{"compound": "Y3PtAu2In3", "space_group": "P-62m", "method": "PBEsol", "V/N [Å3/atom]": 21.8}
{"compound": "Cu2Se2SiTe2Zn", "space_group": "Fmm2", "method": "BEEF-vdW", "V/N [Å3/atom]": 25.2}
{"compound": "Nb4Pt", "space_group": "C2/m", "method": "PBEsol", "V/N [Å3/atom]": 16.8}
{"compound": "Ge4SSe3", "space_group": "P21/m", "method": "rVV10", "V/N [Å3/atom]": 24.4}
{"compound": "AsBBaIr2", "space_group": "I4mm", "method": "PBEsol", "V/N [Å3/atom]": 18.8}
{"compound": "Sc2TeS", "space_group": "P63/mmc", "method": "r²SCAN", "V/N [Å3/atom]": 21.0}
{"compound": "Ti2Co2Cu", "space_group": "P4/mbm", "method": "r2SCAN+rVV10", "V/N [Å3/atom]": 12.8}
{"compound": "P4Sc2Ti3Zr3", "space_group": "Pmm2", "method": "r²SCAN", "V/N [Å3/atom]": 17.1}
{"compound": "O3SnZn", "space_group": "R-3c", "method": "PBEsol", "V/N [Å3/atom]": 11.4}
{"compound": "As2Cu2LiNa3", "space_group": "Pm", "method": "PBEsol", "V/N [Å3/atom]": 19.5}
{"compound": "CrAl4", "space_group": "I4/m", "method": "SevenNet-l3i5 (machine-learned potential)", "remark": "doubtful: it relaxed to a cell whose proportions differ from the given one's by over 8%", "V/N [Å3/atom]": 14.8}
{"compound": "BaIrO6Sc", "space_group": "P312", "method": "SevenNet-l3i5 (machine-learned potential)", "V/N [Å3/atom]": 16.2}
{"compound": "AsBr2SbSr4", "space_group": "P2_1/m", "method": "PBEsol", "V/N [Å3/atom]": 33.9}
{"compound": "rock-salt NpS", "method": "LDA", "V/N [Å3/atom]": 19.3}
{"compound": "CsO3V", "space_group": "Pbcm", "method": "PET-OMat-S+D3(BJ) (machine-learned potential)", "V/N [Å3/atom]": 19.7, "measured": "volume = 19.11 Å³/atom (diffraction)"}
{"compound": "NbNi2Zn3", "space_group": "P4/mmm", "method": "PBEsol", "V/N [Å3/atom]": 12.8}
{"compound": "Cs2F6H3Tl", "space_group": "C2/m", "method": "PBEsol", "V/N [Å3/atom]": 21.5}
{"compound": "Mg4O5V", "space_group": "I4/m", "method": "SevenNet-l3i5 (machine-learned potential)", "remark": "not the ground state", "V/N [Å3/atom]": 9.9}
{"compound": "Si4Ta3Ti", "space_group": "Cmc2_1", "method": "r²SCAN", "V/N [Å3/atom]": 15.0}
{"compound": "Ni7Zr2", "space_group": "C2/m", "method": "PBEsol", "V/N [Å3/atom]": 12.5, "measured": "volume = 12.76 Å³/atom (diffraction)"}
{"compound": "Cs3In2KO8Sc2", "space_group": "C2/m", "method": "SevenNet-l3i5 (machine-learned potential)", "V/N [Å3/atom]": 16.5}
{"compound": "CdI2-type Te2Ti", "method": "r2SCAN+D3(BJ)", "V/N [Å3/atom]": 27.0, "measured": "volume = 26.76 Å³/atom (diffraction)"}
{"compound": "C3N2Ti6", "space_group": "C2/m", "method": "PET-OMat-S (machine-learned potential)", "V/N [Å3/atom]": 10.9}
{"compound": "AgBr3", "space_group": "R-3m", "method": "PBEsol", "V/N [Å3/atom]": 30.1}
{"compound": "Bi2CsRbSn2", "space_group": "Cm", "method": "r²SCAN", "V/N [Å3/atom]": 42.7}
{"compound": "InLaMgZn2", "space_group": "I-4m2", "method": "r²SCAN", "V/N [Å3/atom]": 22.5}
{"compound": "Bi4TeY5", "space_group": "I4/m", "method": "PBEsol", "V/N [Å3/atom]": 29.9}
{"compound": "Pd2PtZr", "space_group": "P4/mmm", "method": "HSE06", "V/N [Å3/atom]": 16.0}
{"compound": "Cd4S3Te", "space_group": "R3m", "method": "HSE06", "V/N [Å3/atom]": 27.7}
{"compound": "Co3La2Ru", "space_group": "P6_3/mmc", "method": "PET-OMat-S (machine-learned potential)", "V/N [Å3/atom]": 17.0}
{"compound": "CuSb", "space_group": "P2_1/m", "method": "PET-OMat-S (machine-learned potential)", "V/N [Å3/atom]": 19.1}
{"compound": "ScNiAlN", "space_group": "P4/nmm", "method": "PBEsol", "V/N [Å3/atom]": 12.7}